CoMn2NbO6 [R3, rhombohedral]
functional: DFT (r2SCAN)
volume: 11 Å³/atom

U3Rh2CuZn3 [P-62m]
functional: DFT (r2SCAN)
volume: 19 Å³/atom

Li2BeAl [F-43m, cubic]
functional: DFT-PBE
volume: 13 Å³/atom

FeRu2Be3 [P63/mmc, hexagonal]
functional: DFT (r2SCAN)
volume: 10 Å³/atom

Ba2SbI [Fm-3m]
functional: DFT (r2SCAN)
volume: 39 Å³/atom

BaNiO3 [P63mc]
functional: DFT-PBE
volume: 14 Å³/atom
measured: volume 13.20 Å³/atom (diffraction)

NaScGe2O6 [C2/c, monoclinic]
functional: DFT-PBE
volume: 13 Å³/atom
measured: volume 12.38 Å³/atom (293 K, diffraction)

IrReO4 [Cmmm, orthorhombic]
functional: DFT-PBEsol
volume: 11 Å³/atom

Er2RhIr [P4/mmm, tetragonal]
functional: DFT (r2SCAN)
volume: 19 Å³/atom

La8I4Br3 [P-6m2]
functional: DFT (r2SCAN)
volume: 33 Å³/atom

GaAl2P3 [P3m1, trigonal]
functional: r2SCANh
volume: 20 Å³/atom

Be6O3(BO3)2 [C2/c, monoclinic]
functional: DFT (r2SCAN)
volume: 8 Å³/atom

lead metagermanate [R-3, rhombohedral]
functional: DFT (r2SCAN)
volume: 17 Å³/atom
measured: volume 17.08 Å³/atom (293 K, diffraction)

Rb3Mo2Br9 [R3m, rhombohedral]
functional: r2SCAN+rVV10
volume: 31 Å³/atom
measured: Rb3Mo2Br9 (P63/mmc): volume 31.38 Å³/atom (diffraction)

half-Heusler LiZnAs [F-43m]
functional: DFT-PBE
volume: 18 Å³/atom

NaBa2IrO6 [Fm-3m]
functional: DFT (r2SCAN)
volume: 14 Å³/atom